Simulation summary

* aluminum phosphide (AlP) in P-6m2: GFN1-xTB (tight binding) atomic volume 18.2 Å3/atom
* bcc Ag: r2SCAN atomic volume 17.4 Å3/atom [observed: Ag (Fm-3m): volume = 16.87 Å³/atom (diffraction)]
* gallium lutetium aluminum oxide (Ga2LuAlO6) in R3, uniaxially strained by +2% along [0001]: SevenNet-l3i5 (machine-learned potential) atomic volume 10.6 Å3/atom
* GaAlP2 in Cm, +3% biaxial strain in the (010) plane: GFN1-xTB (tight binding) atomic volume 22.9 Å3/atom
* cubic perovskite AgMgF3: SevenNet-l3i5 (machine-learned potential) atomic volume 12.7 Å3/atom
* thiospinel Co3S4, +1% (001) biaxial strain: PET-MAD-S 1.6 (machine-learned potential) atomic volume 14.3 Å3/atom [observed: unstrained Co3S4 (Fd-3m): volume = 14.91 Å³/atom (diffraction)]
* Ti5Ge3 in P63/mcm, +1.5% uniaxial strain along [0001]: PBEsol atomic volume 15.8 Å3/atom [observed: unstrained Ti5Ge3 (P63/mcm): volume = 16.06 Å³/atom (diffraction)]
* NaRb3H4 in C2: r2SCAN atomic volume 23.5 Å3/atom
* AlB7N8 in P-6m2: PBE+D3(BJ) atomic volume 9.9 Å3/atom
* lanthanum platinum arsenide (La3Pt3As4) in I-43d: PBEsol atomic volume 21.8 Å3/atom
* LaPd5 intermetallic in P6/mmm: vdW-DF-C09 atomic volume 17.9 Å3/atom [observed: volume = 17.97 Å³/atom (diffraction)]
* lithium scandium iron oxide (LiScFe2O4) in P4/mmm, P = 4 GPa: SevenNet-l3i5 (machine-learned potential) atomic volume 10.9 Å3/atom